DFT results

Calculations on In4GaP5 (Imm2) (+1.5% uniaxial strain along [001]) with HSE06@PBE yield a calculated min. direct gap of 1.411 eV. Measurements on unstrained Ga0.2In0.8P (alloy, F-43m) find a band gap of 1.54 eV (single crystal, 300 K, direct, absorption).
With PBE0@PBE, we obtain for Mg2CdZn3Se6 (P3m1) (-1% biaxial strain in the (11-20) plane) a calculated min. direct gap of 2.805 eV.
Calculations on SiO2 (P6222) (+1% biaxial strain in the (10-10) plane) with SCAN yield a calculated min. direct gap of 6.321 eV. As measured, unstrained SiO2 (P42/mnm) has an optical gap of 8.75 eV (single crystal, 290 K, optical absorption threshold).
With DFT (PBEsol), we obtain for BaFe2Se4 (P6322) a calculated min. direct gap of 0.380 eV.
With DFT (LDA), we obtain for W2SSe3 (P-3m1) (P-3m1 order with 20% unlike pairs) a calculated min. direct gap of 0.910 eV.
Calculations on Bi4Si3O12 (I-43d) with DFT (LDA) (remark: doubtful: the k-points may have missed a band edge, or a crossing of bands) yield a calculated min. direct gap of 3.989 eV. Experiment gives it an optical gap of 4.35 eV (single crystal, transmission cut-off wavelength).
With PBE+D3, we obtain for InS (P-6m2) (on the lattice of InSe) a calculated min. direct gap of 0.373 eV. As measured, unstrained InS (β, orthorhombic) has a smallest direct gap of 2.58 eV.
Calculations on MgZnO2 (R-3m) (-1% biaxial strain in the (0001) plane) with HSE06@PBE yield a calculated min. direct gap of 4.614 eV. Measurements on MgZnO2 (alloy, P63mc) find a band gap of 4.5 eV (film).
With r²SCAN0, we obtain for SnO2 (P42/nmc) a calculated min. direct gap of 3.717 eV. In the lab, SnO2 (P42/mnm) shows a band gap of 3.6 eV (300 K, optical).
With HSE06@PBE, we obtain for ilmenite LiNbO3 a calculated min. direct gap of 5.869 eV. In the lab, LiNbO3 (R3c) shows a smallest direct gap of 4.12 eV (optical absorption).
Calculations on K3TaNb2O9 (Amm2) (+3% biaxial strain in the (100) plane) with PBE0@PBE yield a calculated min. direct gap of 5.426 eV.
Calculations on GaBNP (P-6m2) with HSE06@PBE yield a calculated min. direct gap of 1.485 eV.
Calculations on Pb2SnTiO6 (Pmm2) with HSEsol yield a calculated min. direct gap of 3.011 eV.
Calculations on B2AlAs3 (Imm2) with vdW-DF yield a calculated min. direct gap of 1.354 eV.
Calculations on tetragonal YOCl (P4/nmm) (+3% biaxial strain in the (001) plane, other dimensions held) with HSE06@PBE yield a calculated min. direct gap of 6.817 eV.
With HSE06@PBE, we obtain for Sn3Si3N8 (Pm) (+2.4% biaxial strain in the (010) plane) a calculated min. direct gap of 2.425 eV.